Computed values

At the r2SCAN+D3 level, NaCl-type OSr shows an elastic modulus C33 of 193 GPa, an elastic modulus C44 of 55.3 GPa and an elastic modulus C66 of 55.3 GPa. Measurements on it find a C44 of 59.5 GPa (single crystal, 200 K).

At the r2SCANh level, B4W (space group P6_3/mmc) shows an orientation-averaged shear modulus G of 236 GPa, a tensile modulus (isotropic) of 566 GPa, an effective isotropic Poisson ratio of 0.198, an elastic modulus C11 of 595 GPa, an elastic modulus C12 of 126 GPa and an elastic modulus C13 of 101 GPa.

According to DFT-r2SCAN, CsI3Sn (space group Pnma) (remark: it relaxed far from the starting structure) has an a of 8.873 Å and a lattice constant c of 8.580 Å. Measurements on it find a = 10.35, b = 4.763, c = 17.684 Å (300 K, X-ray diffraction, on the paper's own axes).

At the revPBE level, C15 LaRu2 shows a net magnetization of 0.00 Bohr magnetons per atom.

According to DFT (LDA), A15 AuZr3 has an average volume per atom of 19.7 Å³ per atom. Experiment gives it a volume of 20.64 Å³/atom (diffraction).

At the HSE06, corrected for spin-orbit coupling level, Bi2Ga4O9 (space group Pbam) shows a computed Eg of 4.17 eV. Measurements on Bi2Ga4O9 (Pbam) find a band gap of 2.75 eV (powder).

According to AM05, rock-salt CsH has a K0 of 9 GPa. Experiment gives it a bulk modulus of 8.1 GPa (Equation of state fit to V(P) over 0-0.8 GPa).

At the AM05 level, half-Heusler IrMnSn shows an average volume per atom of 18.5 Å³ per atom. Experiment gives it a volume of 19.69 Å³/atom (diffraction).

According to rev-vdW-DF2, EuGa2Se4 (space group Fddd) has a computed Eg of 0.00 eV.

According to DFT-PBEsol, K2SO4 (space group Pnma) has an E_f of -1.96 eV per atom. When it is measured, the formation enthalpy is -1438 kJ/mol.

According to evGW0, BiClO2Pb (space group Cmcm) (at the r²SCAN equilibrium geometry) has a computed Eg^dir of 3.62 eV. Experimentally, it has an optical gap of 2.45 eV (at an unstated temperature, by diffuse reflectance, on a powder).

At the revPBE+D3 level, CdI2-type GeI2 shows an E_f of -0.34 eV per atom. In experiments on GeI2 (P-3m1), the formation enthalpy is -92 kJ/mol (298 K).

According to r2SCAN+rVV10, monoclinic NaSbS2 (space group C2/c) has an atomization energy per atom of 3.33 eV per atom.

At the HSE06+D3 level, delta-Er2S3 (space group P21/m) (remark: 4f levels left out) shows a computed Eg of 2.18 eV. Experimentally, it has a band gap of 2.58 eV (monoclinic, single crystal).

According to RPBE, 211 MAX phase AlCNb2 has a compressional wave velocity vp of 7.11 km s⁻¹, a vT of 4.23 km s⁻¹ and a Debye temperature θD of 566 K. When it is measured, the longitudinal speed of sound is 7.125 km/s (polycrystal, ultrasonic speeds of sound), the transverse speed of sound is 4.31 km/s (by ultrasonic pulse echo, on a polycrystal) and the Debye temperature is 577 K (polycrystal, from elastic constants, ultrasonic speeds of sound).

At the PBE0 level, cubic NiSe2 shows a Ni spin magnetic moment ms of 1.48 Bohr magnetons.

According to DFT-r2SCAN, F2S3SnSr2 (space group Pnma) has an E_f of -2.43 eV per atom.

At the MS2 level, Bi2Rb (space group Fd-3m) shows a compressional wave velocity vp of 2.51 km s⁻¹, a vT of 1.20 km s⁻¹ and a Debye temperature θD of 122 K. When Bi2Rb (Fd-3m) is measured, the Debye temperature is 127 K (single crystal, calorimetric, low-temperature specific heat).

At the optB86b-vdW level, bcc K shows a K0 of 4 GPa. Measurements on it find a bulk modulus of 3.1 GPa (isothermal, static compression).

According to revTPSS, Cr2K3P3S12 (space group P2_1/c) (remark: it relaxed far from the starting structure) has a computed Eg of 1.73 eV.

According to DFT (LDA), wolframite-type O4WZn has an elastic modulus C33 of 313 GPa, an elastic modulus C44 of 74.7 GPa and an elastic modulus C66 of 38.9 GPa.

At the B3LYP level, HPd (space group Fm-3m) shows an a of 4.167 Å. Experiment gives HPd (Fm-3m) a = 4.09 Å (powder, 77 K).

According to r2SCAN0, Bi3FeMo2O12 (space group C2/c) has an a of 16.870 Å, a lattice parameter b of 11.616 Å, a lattice constant c of 5.249 Å and a β angle of 107.21 °.

At the RPBE level, CdCu3O12Ti4 (space group Im-3) shows a Cu spin magnetic moment ms of 0.56 Bohr magnetons.

According to DFT-r2SCAN, Ag7AsS6 (space group P213) has an a of 10.511 Å. Measurements on Ag7AsS6 (P213) find a = 10.475 Å (diffraction).

At the MS2 level, Ba4Ga4Se12Sn (space group P-42_1c) shows an a of 13.767 Å and a lattice constant c of 6.508 Å. Experiment gives it a = 13.607, c = 6.51 Å (tetragonal).

At the r2SCAN-L level, GeK4P4S12 (space group C2/c) shows an a of 12.215 Å, a lattice parameter b of 7.873 Å, a lattice constant c of 23.343 Å and a β angle of 100.21 °.

According to PBE0, tetragonal BaO4W has a static relative permittivity of 8.9. Experimentally, BaO4W (I41/a) has a static permittivity of 8 (ceramic, microwave frequency).

At the DFT-HSE06 level, O11Pb2Se2V2 (space group P-1) shows an average volume per atom of 14.4 Å³ per atom. As measured, O11Pb2Se2V2 (P-1) has a volume of 14.04 Å³/atom (293 K, diffraction).

At the OFR2 level, pyrite-type OsSe2 shows an a of 5.952 Å. As measured, it has a = 5.945 Å (pyrite type).

According to revPBE, NiO (space group Fm-3m) has an E_f of -0.52 eV per atom. As measured, NiO (Fm-3m) has a formation enthalpy of -239.7 kJ/mol (298.15 K).

According to r2SCAN+rVV10, EuK2Se5Si (space group P2_1/c) has an average volume per atom of 27.8 Å³ per atom. In experiments on it, the volume is 28.44 Å³/atom (171 K, diffraction).